Calculated properties

* Zr₅Pb₃ (P6₃/mcm): HSE06+D3 lattice parameter a 8.451 Å, unit-cell parameter c 5.725 Å; vs lab value: a = 8.53 Å (Mn5Si3 type)
* tetragonal barium dicarbide (I4/mmm): GGA-PBEsol lattice parameter a 4.313 Å, unit-cell parameter c 7.170 Å; vs lab value: a = 4.4, c = 7.04 Å (CaC2 type)
* B2 ScRu: r2SCAN+D3 lattice parameter a 3.175 Å; vs lab value: a = 3.203 Å (experimental lattice constant quoted from earlier work)
* Cs₂In₂(Te₄O₁₀)(TeO₃)₂ (P1̄): rev-vdW-DF2 lattice parameter a 5.842 Å, lattice parameter b 7.767 Å, unit-cell parameter c 11.274 Å, interaxial angle alpha 79.55 deg, crystallographic angle β 89.37 deg, unit cell angle ∠(a, b) 69.03 deg
* CsCeCdSe₃ (Cmcm): BLYP lattice parameter a 4.552 Å, lattice parameter b 16.775 Å, unit-cell parameter c 11.853 Å; vs lab value: a = 4.388, b = 15.758, c = 11.424 Å (153 K, diffraction, on the paper's own axes)
* gamma′-tetrairon mononitride (Pm3̄m): r2SCANh lattice parameter a 3.801 Å; vs lab value: a = 3.795 Å (antiperovskite, bulk)
* trieuropium tetrasulfide (I4̄3d): GGA-PBE lattice parameter a 8.572 Å; vs lab value: a = 8.537 Å (Th3P4 type)
* zircon-type yttrium chromate(V): r²SCAN lattice parameter a 7.115 Å, unit-cell parameter c 6.242 Å; vs lab value: a = 7.089, c = 6.281 Å (zircon, 300 K, powder XRD)
* CaBi₂ (Cmcm): B3LYP lattice parameter a 4.846 Å, lattice parameter b 18.136 Å, unit-cell parameter c 4.521 Å; vs lab value: a = 4.697, b = 17.069, c = 4.613 Å (diffraction, on the paper's own axes)
* bcc vanadium metal: optB88-vdW lattice parameter a 2.984 Å; vs lab value: a = 3.028 Å (contains 0.038 wt% O and 0.021 wt% N, X-ray diffraction)
* rock salt argentous fluoride: GGA-PBE lattice parameter a 5.024 Å; vs lab value: a = 4.92 Å (rocksalt, 298 K)
* Bi2Ge3O9 (P63/m): PBE0 lattice parameter a 7.046 Å, unit-cell parameter c 10.002 Å; vs lab value: a = 7.006, c = 9.786 Å (diffraction)